DFT results

NiCu8Sn3 in Cmcm / r2SCAN / net spin moment: 0.00 μ_B/atom
Rb4SeS5 in Pmc21 / r2SCAN+rVV10 / net spin moment: 0.00 μ_B/atom
Hf11ScN16 in P2 / r2SCANh / net spin moment: 0.00 μ_B/atom
AlMnFe2 in I4/mmm / r2SCAN / net spin moment: 0.00 μ_B/atom [expt.: AlMnFe2 (Fm-3m): saturation moment per atom = 0.395 μB (magnetization)]
Zn6Pt8Te in P4/mmm / r2SCAN / net spin moment: 0.00 μ_B/atom
CoFeMoNbSi2 in Pmn21 / r2SCAN / net spin moment: 0.00 μ_B/atom
TiGeSi10N16 in Pm / r2SCAN / net spin moment: 0.00 μ_B/atom
GeSe in Cmcm / r2SCAN+rVV10 / net spin moment: 0.00 μ_B/atom
TaLuO4 in I41/a / r2SCAN+U / net spin moment: 0.00 μ_B/atom
PaGaCs2Se5 in C2/m / r2SCAN+rVV10 / net spin moment: 0.00 μ_B/atom
Rb2HfO4 in C2/c / r2SCAN / net spin moment: 0.00 μ_B/atom
Pb2Ti4C2O in P-3m1 / r2SCAN / net spin moment: 0.00 μ_B/atom
Ni4Nb3P4S4 in R3m / r2SCAN (remark: the magnetic order is undecided) / net spin moment: 0.06 μ_B/atom
Fe2AlN3 in P3m1 / r2SCAN+rVV10 / net spin moment: 0.00 μ_B/atom
SrSi in P21/c / r2SCAN / net spin moment: 0.00 μ_B/atom
Pd15Se2 in Cmmm / r2SCAN (remark: the magnetic order is undecided) / net spin moment: 0.08 μ_B/atom